Within MACE-MPA-0 (machine-learned potential), rock-salt CdS (Fm-3m) (-1% uniaxial strain along [111]) is found to have an atomic volume of 21 Å^3/atom. As measured, unstrained CdS (F-43m) has a volume of 24.81 Å³/atom (diffraction).

tetragonal barium zirconium tin oxide Ba2ZrSnO6 (I4/m) was studied in DFT-PBEsol (remark: doubtful), where its lowest zone-center optical phonon frequency (negative if imaginary) equals 30.61 1/cm, its in-plane (⊥ c) coefficient of linear thermal expansion at 300 K equals 8.857 ppm/K and its c-axis coefficient of thermal expansion (CTE) at 300 K equals 5.944 ppm/K.

rhombohedral La-Ru-Pt compound La2Ru3Pt (R-3m) was studied in vdW-DF (remark: doubtful: it includes the strain energy of another functional's geometry), where its E_form equals -0.4 eV atom⁻¹.

Within DFT-r2SCAN, triclinic Cu2Hg2Ga2TeS5 (P1) is found to have an atomic volume of 22 Å^3/atom.

Within r²SCAN+D3(BJ), cubic Ba2ZnSbO6 (Fm-3m) is found to have an atomic volume of 14 Å^3/atom.

rhombohedral CdMg3S3Se (R3m) was studied in SOGGA, where its theoretical energy gap equals 2.1 eV.

Within DFT-PBEsol, orthorhombic Sr2Mg2PdPtSi4 (C222) (under biaxial strain of +2.25% in the (100) plane, other dimensions fixed) (remark: without LO-TO splitting) is found to have a highest optical phonon frequency at Γ of 363 1/cm.

trigonal TaWSSe3 (P3m1) was studied in optB88-vdW, where its DOS within ~0.2 eV of EF equals 0.495 states/eV per atom.

MgAgAl4 (C2/m) was studied in DFT-HSE06, where its E_form equals 0.0 eV atom⁻¹.

Within DD-RSH-CAM, orthorhombic CsTlGeCl5Br (Imm2) is found to have a theoretical Eg (direct) of 4.428 eV.

Within DFT-PBEsol, cubic Cr-Co compound Cr2Co (Fd-3m) (under biaxial strain of -1.5% in the (111) plane, other dimensions fixed) (remark: without LO-TO splitting) is found to have a highest optical phonon frequency at Γ of 376 1/cm.

Within LAK, orthorhombic MgMn3STe3 (Amm2) (remark: not the ground state) is found to have a maximum spin magnetic moment on a single atom of 4.499 μB.

rhombohedral sodium nickel oxide Na2NiO2 (R-3m) (lattice fixed to that of Ag2NiO2) was studied in HISS (remark: doubtful: it relaxed to a cell whose proportions differ from the given one's by over 8%), where its theoretical energy gap equals 0.0 eV.

Within DFT-PBEsol, tetragonal Ca8SnGeP2 (I4/mmm) (P = 1 GPa) is found to have a lowest zone-center optical phonon frequency (negative if imaginary) of 82.24 1/cm.

tetragonal Ti-V-Zn compound TiVZn4 (P4/mmm) was studied in OFR2, where its DOS within ~0.2 eV of EF equals 0.597 states/eV per atom.

Within optB88-vdW, monoclinic yttrium niobium sulfide YNbS4 (P2/c) (lattice fixed to that of LaNbS4) is found to have a theoretical Eg (direct) of 1.016 eV.